Calculated properties

formula & symmetry & case & functional & remark & result & lab value \\
\hline
Ni & Fm-3m & - & r2SCAN meta-GGA & - & volume 10.5 Å³/atom & volume 10.94 Å³/atom (diffraction) \\
hexagonal ZnSe & - & (0001) plane strained biaxially by +1% & DFT (PBEsol) & - & theoretical smallest direct gap 1.282 eV & unstrained ZnSe (wurtzite, P63mc): band gap 2.8 eV (300 K, direct) \\
sinoite (Si$_{2}$N$_{2}$O) & - & - & PBE0@PBE & - & theoretical smallest direct gap 7.258 eV & - \\
Mo$_{2}$SeTe$_{3}$ & P3m1, No. 156 & -2.25% (0001) biaxial strain, out-of-plane dimension fixed & HSE06@PBE & - & theoretical smallest direct gap 1.390 eV & - \\
Ru$_{2}$CoPdSi$_{8}$ & P2/m, No. 10 & - & DFT (PBE) & - & density of states within about 0.4 eV of the Fermi level 0.403 states/eV per atom & - \\
Ga$_{6}$ScInN$_{8}$ & R-3m, No. 166 & - & DFT (PBE) & - & volume 10.4 Å³/atom & - \\
ZnCrF$_{5}$ & C2/c, No. 15 & - & r2SCAN meta-GGA & - & largest spin moment on one atom 2.860 μB & - \\
HfSiO$_{4}$ & R-3m, No. 166 & pressure: 8 GPa & r²SCANh & - & theoretical smallest direct gap 4.769 eV & - \\
CoB & Pnma, No. 62 & uniaxially strained by -2.4% along [010] & PET-OMat-S (machine-learned potential) & - & volume 7.7 Å³/atom & unstrained CoB (Pnma): volume 7.86 Å³/atom (diffraction) \\
MgCdSn$_{2}$O$_{6}$ & R3, No. 146 & - & DFT (PBE) & - & hole mass (harmonic mean over directions) 2.366 m_e; shear modulus (Hill average) 56.50 GPa; Young's modulus (Hill average) 148.3 GPa; elastic constant C11 256.0 GPa; elastic constant C12 119.4 GPa & - \\
SnPtS$_{4}$ & P3m1, No. 156 & - & r2SCAN meta-GGA & - & mean electron mass 0.53 m_e & - \\
KTlI$_{2}$ & P-3m1, No. 164 & - & MACE-MPA-0 (machine-learned potential) & without LO-TO splitting & top optical phonon 101 cm-1 & - \\
Cd4SnS6 & Cc & - & DFT (PBEsol) & - & density 4.768 g/cm³; mean distance to the nearest neighbour 2.465 Å; lattice constant a 12.43 Å; lattice constant b 7.241 Å; lattice constant c 12.46 Å; β of the conventional cell 109.2 ° & - \\
NaSb2NbO6 & P4mm & - & DFT (PBE) & doubtful & lattice constant c 10.01 Å & - \\
K$_{2}$Sn$_{2}$H$_{5}$Br & P4/mmm, No. 123 & pressure: 1 GPa & MACE-MPA-0 (machine-learned potential) & - & volume 20.6 Å³/atom & - \\
HfSSe & P3m1 & +1% biaxial strain in the (0001) plane & GW (G₀W₀@PBE) & - & theoretical smallest direct gap 2.569 eV & - \\